Crystal & Space group & Theory & Mean atomic volume [Å3/atom] & measured \\
\hline
CrNi$_{2}$B$_{4}$ & Immm, orthorhombic & r²SCAN & 7.8 & - \\
MnTiF$_{7}$ & C2/c, monoclinic & r²SCAN+U & 14.5 & - \\
Ce$_{3}$PbB & Pm$\bar{3}$m, cubic & GGA-PBE & 26.8 & - \\
Th$_{2}$Co$_{2}$Al & C2/c, monoclinic & r²SCAN & 19.4 & - \\
EuB$_{2}$O$_{3}$F$_{2}$ & Pmn2$_{1}$, orthorhombic & r²SCAN & 11.0 & - \\
Cs$_{2}$PdBr$_{2}$Cl$_{3}$ & Immm, orthorhombic & HSEsol & 34.6 & - \\
SrSmAlO$_{4}$ & I4mm, tetragonal & r²SCAN & 12.1 & - \\
ThAu$_{2}$ & P6/mmm, hexagonal & GGA-PBE & 23.0 & volume = 22.25 Å³/atom (diffraction) \\
TlIn$_{3}$Cl$_{4}$ & Pm$\bar{3}$m, cubic & GGA-PBE & 34.1 & - \\
CaTi$_{2}$Se$_{4}$ & C2/m, monoclinic & r²SCAN & 23.1 & - \\
Ba$_{2}$MgB$_{6}$O$_{12}$ & R$\bar{3}$m, rhombohedral & r²SCAN & 10.2 & Ba2MgB6O12 (R-3): volume = 11.57 Å³/atom (293 K, diffraction) \\
UTe2I2 & C2/m & r²SCAN+rVV10 & 38.7 & - \\
LiPbF3 & P4mm & r²SCAN+rVV10 & 11.8 & - \\
BiTh$_{2}$ON & Cccm, orthorhombic & r²SCANh & 21.7 & - \\
FeTaSe$_{3}$ & P2$_{1}$/m, monoclinic & r²SCAN+rVV10 & 22.0 & - \\
KLi3Zr2Br12 & C2 & r²SCAN & 31.7 & - \\